Simulation summary

DFT-LDA gives ordered Ge0.5Si2.5N4 in Pm (-1.5% biaxial strain parallel to (100)) a calculated smallest direct gap of 4.401 eV.

GFN1-xTB (tight binding) predicts that SiGe7 in P-43m (-1.6% biaxial strain in the (111) plane) (remark: doubtful: the gap is so narrow that the bands may be crossed or inverted) has a calculated smallest direct gap of 0.177 eV.

HSE06 hybrid DFT gives Ba2PbHf3O9 in P4/mmm (at 4 GPa) a calculated smallest direct gap of 4.762 eV.

r2SCAN meta-GGA gives ZnSiN2 in R3m (at 5 GPa) a calculated smallest direct gap of 1.279 eV.

PBE+D3(BJ) predicts that rutile tin dioxide has a calculated smallest direct gap of 0.838 eV. In experiments on it, the band gap is 3.6 eV (300 K, optical).

PBEsol+SOC gives a 2D sheet of PtSe2 (platinum diselenide) (biaxial strain ε∥ = +0.75%) a calculated smallest direct gap of 1.372 eV.

DFT (PBEsol) gives In3P2Sb in I-4m2 (at 4.5 GPa) a calculated smallest direct gap of 0.182 eV.

PBEsol+SOC gives CdHgSeTe in Pmm2 (-2% biaxial strain in the (001) plane) (remark: doubtful: the gap is so narrow that the bands may be crossed or inverted) a calculated smallest direct gap of 0.035 eV.

HSE06 hybrid DFT gives LaScAl2O6 in R32 a calculated smallest direct gap of 5.524 eV.

SCAN gives Ga2GeSiO7 in Cm a calculated smallest direct gap of 3.041 eV.

r2SCAN meta-GGA predicts that Sr3Si2As4 in C2/c has a calculated smallest direct gap of 1.249 eV.

GW (G0W0@PBE) gives Li2ZrN2 (lithium zirconium nitride) in P-3m1 a calculated smallest direct gap of 3.200 eV.

DFT-LDA gives cubic PbZrO3 in Pm-3m a calculated smallest direct gap of 2.192 eV.

GW (G0W0@PBE) gives Ga2CS in R3m a calculated smallest direct gap of 2.117 eV.

r2SCAN+rVV10 gives Mo3WSe8 in Imm2 a calculated smallest direct gap of 1.291 eV.

PBE0@PBE predicts that a 2D sheet of Bi2S3 (bismuth(III) sulfide) (biaxial strain ε∥ = -1%) has a calculated smallest direct gap of 2.681 eV.